DFT results

In the lab, BaH4O4P2 (Ccce) shows a = 6.239, b = 15.584, c = 6.173 Å (296 K, diffraction, on the paper's own axes). In the lab, BaH4O4P2 (phase not stated) shows a density of 2.9 g/cm³ (powder).
Task: estimate the r²SCAN+D3(BJ) result for orthorhombic BaH₄O₄P₂ [No. 68].
Answer: a-axis length 6.257 Å, length of lattice vector b 14.89 Å, c 6.116 Å, ρ_calc 3.117 g cm⁻³, nearest-neighbor distance averaged over all atoms 1.567 Å and shortest P–neighbor distance in the first coordination shell 1.403 Å

Task: estimate the BEEF-vdW result for rhombohedral Cu₄MgP₂ [No. 166].
Answer: density of states N(E) averaged over approximately EF ± 0.2 eV 0.148 states/eV per atom

Q: What does LDA (VWN) give for rhombohedral B₂Cr [No. 166]?
A: The density of states N(E) averaged over approximately EF ± 0.2 eV is 0.416 states/eV per atom.

Task: estimate the HSE result for rhombohedral Cu₇W₆ [No. 166].
Answer: density of states N(E) averaged over approximately EF ± 0.4 eV 0.484 states/eV per atom